First-principles data

| Compound | Symmetry | Case | Method | Remark | Result | experimental value |
|---|---|---|---|---|---|---|
| rhombohedral GaP | R-3m | - | CHGNet 0.3.0 (machine-learned potential) | - | average volume per atom 21.0 A^3/atom | GaP (F-43m): volume = 20.24 Å³/atom (diffraction) |
| rhombohedral Ba3Na2Sr3 | R3m | - | PBE | - | ΔEf 0.06 eV atom⁻¹ | - |
| Ge2Sc2Te5 | P-3m1 | +1.2% biaxial strain in the (0001) plane | rVV10 | - | lowest ω_opt(Γ) (< 0 if imaginary) -44.21 cm-1 | - |
| tetragonal SSeZn2 | P-4m2 | - | HSE06 | - | calculated E_gap 2.86 eV | - |
| orthorhombic CuS3Ta | Pnma | -1.5% [001] uniaxial strain | PBEsol | doubtful | hole effective mass (harmonic mean over directions) 2.082 m₀ | - |
| cubic Ag2Se | Fm-3m | (001) plane strained biaxially by +2.4% | PBEsol | - | elastic strain energy 1.678 meV/atom; average in-plane stress (tensile positive) 0.669 GPa | - |
| Zn2GeSiN4 | Pc | +1.5% biaxial strain in the (001) plane | SevenNet-0 (machine-learned potential) | - | average volume per atom 11.3 A^3/atom | - |
| tetragonal CoS4Sn2Zn | P4/mmm | keeping the Pb2CoZnS4 lattice | PBEsol | doubtful | maximum site-projected spin moment 1.411 μ_B | - |
| HfSnO4 | Cmmm | at 7.5 GPa | PBEsol | - | average volume per atom 11.9 A^3/atom | - |
| orthorhombic CuLaO4Sr | Cmmm | (001) plane strained biaxially by -2.4% | r2SCAN | - | average volume per atom 12.8 A^3/atom | - |
| tetragonal S8TiZr3 | I-42m | - | PBE | doubtful: it includes the strain energy of another functional's geometry | ΔEf -1.29 eV atom⁻¹ | - |
| trigonal GaIn3S2Te2 | P3m1 | +1.5% biaxial (0001) strain at constant perpendicular cell length | r²SCAN+D3(BJ) | - | average nearest-neighbor distance 2.652 angstrom; d_min(In–first shell) 2.582 angstrom; longest In–X distance (X = first-shell neighbor) 2.794 angstrom | - |
| RbCdSb | P4/nmm | - | PBEsol | - | lowest ω_opt(Γ) (< 0 if imaginary) 37.68 cm-1 | - |
| wurtzite InP | P63mc | - | PET-OMAD-S (machine-learned potential) | - | B0 64 GPa | InP (zincblende, F-43m): bulk modulus = 71.1 GPa (single crystal, 300 K, from measured elastic constants, ultrasonic wave velocities) |
| GeSi7 | Cm | at 0.5 GPa | PBEsol | - | lowest ω_opt(Γ) (< 0 if imaginary) 89.06 cm-1 | - |
| epsilon-GaTe | - | - | GLLB-SC | - | calculated direct band gap 0.815 eV | GaTe (P63/mmc): smallest direct gap = 1.45 eV (film, optical transmission) |